Computed values

RPA run on zirconium chloride (ZrCl4) in P2/c, lattice parameters and atomic positions from r2SCAN+rVV10 finished: cohesive energy = 4.11 eV per atom [measured: cohesive energy = 4.28 eV per atom (heats of formation)]
rev-vdW-DF2 run on BaV2O6·H2O in P212121 finished: elastic constant C33 = 35.5 GPa, elastic constant C44 = 15.2 GPa, elastic constant C66 = 26.3 GPa
vdW-DF-cx run on Heusler Ru2TiSn in Fm-3m finished: energy of formation = -0.6 eV per atom
PBE+D3 run on gamma'-molybdenum monocarbide finished: energy of formation = 0.1 eV per atom [measured: MoC (phase not stated): formation enthalpy = -28.5 kJ/mol, or -0.148 eV/atom (298.15 K)]
GGA-PBE run on A-type lanthanum sesquioxide finished: computed least direct gap = 3.96 eV [measured: La2O3 (C-form, Ia-3): optical gap = 5.6 eV (film, onset of strong absorption, UV absorption edge)]
rVV10 run on B27-titanium monoboride finished: lattice constant a = 6.123 Å, lattice constant b = 3.054 Å, lattice constant c = 4.576 Å [measured: a = 6.12, b = 3.06, c = 4.56 Å (diffraction, on the paper's own axes)]
BLYP run on B2 TiFe finished: spin moment of Ti = 0.00 μB, spin moment of Fe = 0.00 μB
GGA-PBEsol run on rutile manganous fluoride (remark: in its own antiferromagnetic order) finished: net moment = 0.0 μB per atom
HSEsol run on RbTi2(PO4)3 in R-3c finished: elastic constant C33 = 254 GPa, elastic constant C44 = 91.2 GPa, elastic constant C66 = 55.6 GPa
BLYP run on Na2ZnGe2Se6 in I4/mcm finished: computed least direct gap = 1.44 eV
GGA-PBE run on Cd4As2I3 in Pa-3 finished: energy of formation = -0.4 eV per atom
revTPSS run on spinel CdSc2S4 finished: computed least direct gap = 1.07 eV [measured: band gap = 2.3 eV (spinel)]
GGA-PBEsol run on pyrophanite (manganese metatitanate) in R-3 finished: spin moment of Mn = 3.81 μB [measured: ordered moment = 4.55 μB (trigonal, for Mn, 4.2 K)]
B3LYP run on Cs2CdSn3Se8 in P212121, on the r2SCAN+rVV10 structure (remark: it relaxed far from the starting structure) finished: computed band gap = 2.3 eV [measured: band gap = 2.16 eV (orthorhombic)]
PBE0 run on double perovskite barium zinc tungstate finished: volume = 13 Å³ per atom [measured: volume = 13.37 Å³/atom (diffraction)]
MACE-MPA-0 (a learned potential that was trained on PBE), at its own relaxed structure and not DFT's run on orthorhombic europic fluoride finished: energy of formation = -3.5 eV per atom [measured: formation enthalpy = -1638 kJ/mol, or -4.2442 eV/atom]
PBE0 run on zirconium(III) iodide (ZrI3) in Pmmn finished: computed least direct gap = 1.87 eV
vdW-DF2 run on dilead trioxide (Pb2O3) in P21/c finished: energy of formation = -1.2 eV per atom [measured: formation enthalpy = -491.7 kJ/mol (298 K)]
vdW-DF-cx run on Tl-2212 (TBCCO-2212) finished: computed band gap = 0.0 eV
MS2 run on CuSe3Br in Pmna finished: isotropic shear modulus = 10.1 GPa, isotropic Young's modulus = 25.9 GPa, isotropic Poisson's ratio = 0.278, elastic constant C11 = 72.2 GPa, elastic constant C12 = 10.4 GPa, elastic constant C13 = 18.8 GPa
HSE run on ilmenite-type magnesium titanium trioxide finished: energy of formation = -3.1 eV per atom [measured: formation enthalpy = -1573 kJ/mol (geikielite, rhombohedral, 298 K)]
rev-vdW-DF2 run on Na2Ti2As2O in I4/mmm finished: lattice constant a = 4.046 Å, lattice constant c = 15.230 Å [measured: a = 4.07, c = 15.288 Å]
BLYP run on γ-titanium monoaluminide in P4/mmm finished: lattice constant a = 2.845 Å, lattice constant c = 4.123 Å [measured: TiAl (tetragonal P4/mmm): a = 2.826, c = 4.074 Å (phase in multiphase Dy-doped Ti-Al alloy, XRD Rietveld refinement)]
OFR2 run on A15 V3Ge in Pm-3n finished: spin moment of V = 0.05 μB